wurtzite BP in P63mc, hexagonal, -1% (0001) biaxial strain | SCAN | calculated min. direct gap: 3.151 eV [experimental value: BP (F-43m): smallest direct gap = 4.25 eV (film, photo- and electroreflectance)]
ordered Cd0.5Zn0.5S0.75Se0.25 in P3m1, trigonal, +3% (0001) biaxial strain | GLLB-SC | calculated min. direct gap: 1.989 eV
Ba2ZrSnO6 in Fm-3m, at 8 GPa | PBEsol | calculated min. direct gap: 4.734 eV [experimental value: BaZr0.5Sn0.5O3 (alloy, Pm-3m) at ambient pressure: band gap = 4.2 eV (UV-vis diffuse reflectance at room temperature)]
beta-Si3N4, +1.6% (11-20) biaxial strain | GFN1-xTB (tight binding) | calculated min. direct gap: 5.211 eV [experimental value: unstrained Si3N4 (cubic spinel, Fd-3m): band gap = 4.8 eV (powder, soft X-ray absorption and emission spectroscopy)]
ordered Ga0.75Al0.25P in Cm, monoclinic, -2% (010) biaxial strain | PBEsol+D3(BJ) | calculated min. direct gap: 1.611 eV
ordered W0.75Mo0.25S0.5Se1.5 in Pm, monoclinic, [010] axis strained by +4.5%, remaining dimensions unchanged | HSE06@PBE | calculated min. direct gap: 1.670 eV
ordered Ba0.5Ca0.5ZrO3 in I-42m, tetragonal, keeping the BaSrZr2O6 lattice | HSE06@PBE | calculated min. direct gap: 5.429 eV
CdB2ZrO6 in R-3, rhombohedral, +2% (0001) biaxial strain, out-of-plane dimension fixed | rVV10 | calculated min. direct gap: 3.790 eV
Cs4BiTaF12 in P-3m1, trigonal, ε_[1-100] = -1%, uniaxial | PBE | calculated min. direct gap: 2.802 eV
InGaAl4P6 in C222, +0.75% uniaxial strain along [010] | WC | calculated min. direct gap: 1.432 eV
β-tridymite SiO2 in P63/mmc, hexagonal | PBE+D4 | calculated min. direct gap: 5.288 eV [experimental value: SiO2 (P42/mnm): optical gap = 8.75 eV (single crystal, 290 K, optical absorption threshold)]
ordered Cd0.5Zn0.5Te in Cm, monoclinic, +3% (001) biaxial strain, out-of-plane dimension fixed | optB88-vdW | calculated min. direct gap: 0.636 eV
CsRbZrBr3I3 in C2 | HSE06@PBE | calculated min. direct gap: 3.114 eV
3C-SiC in F-43m, cubic, -3% (111) biaxial strain | PBE | calculated min. direct gap: 4.331 eV [experimental value: unstrained SiC (3C, F-43m): smallest direct gap = 6.0 eV (298 K)]
rhombohedral Al4C3, +3.6% (11-20) biaxial strain | HSE06+D3(BJ) | calculated min. direct gap: 2.536 eV
Pb2AlNbO6 in P4/mmm | PBEsol | calculated min. direct gap: 0.840 eV
B1 SrSe | r²SCAN+D3(BJ) | calculated min. direct gap: 3.206 eV [experimental value: smallest direct gap = 4.47 eV (NaCl type, single crystal, 2 K, direct gap at X point)]
SnGeO4 in Cmmm | HSE06 | calculated min. direct gap: 2.420 eV
InGaAlP3 in Imm2, orthorhombic | HSE06@PBE | calculated min. direct gap: 2.150 eV
PbCaTi2O6 in P4/mmm, tetragonal | PBEsol | calculated min. direct gap: 2.003 eV
MgSnPbBr6 in P312, trigonal, under 6 GPa | GLLB-SC | calculated min. direct gap: 2.944 eV
B20 RuSi | HSE06@PBE | calculated min. direct gap: 0.710 eV [experimental value: band gap = 0.26 eV (electrical transport)]
tetragonal HfO2 | HSE06@PBE | calculated min. direct gap: 6.549 eV [experimental value: HfO2 (phase not stated): smallest direct gap = 5.9 eV]
WMoSe4 in P-6m2, +2.4% biaxial strain in the (0001) plane, other dimensions held | PBE0@PBE (remark: doubtful: the step to a band edge, which was taken from another method's bands, may not hold here) | calculated min. direct gap: 2.389 eV [experimental value: unstrained WMoSe4 (alloy, P63/mmc): smallest direct gap = 1.56 eV (optical absorption at room temperature)]
BaTiO3 in C2221, +0.8% biaxial strain in the (001) plane | PBEsol | calculated min. direct gap: 1.987 eV [experimental value: unstrained BaTiO3 (P4mm): smallest direct gap = 3.05 eV (298 K, optical absorption)]
In3GaSe4 in P3m1 | LDA (VWN) (remark: doubtful: the gap is so narrow that the bands may be crossed or inverted) | calculated min. direct gap: 0.126 eV
Ba4PbTi5O15 in P4/mmm, tetragonal, ε_[110] = -1.5%, uniaxial | r²SCAN+rVV10 | calculated min. direct gap: 2.303 eV
BaPbSn2O6 in I4mm, tetragonal, keeping the BaPbTi2O6 lattice | LDA+U | calculated min. direct gap: 1.999 eV
zinc-blende ZnO, -1% (111) biaxial strain | GW (G0W0@PBE) | calculated min. direct gap: 1.702 eV [experimental value: unstrained ZnO (zinc blende, F-43m): band gap = 3.27 eV]
GeSb2SeTe3 in R3m | rVV10 | calculated min. direct gap: 0.204 eV
GaAlO3 in R3c, -1% biaxial strain in the (0001) plane | HSE06@PBE | calculated min. direct gap: 5.524 eV [experimental value: GaAlO3 (alloy, R-3c): band gap = 6.45 eV (film, XPS energy-loss onset)]
Al2AsSb in C222, -4.5% uniaxial strain along [100] | HSE06@PBE | calculated min. direct gap: 1.655 eV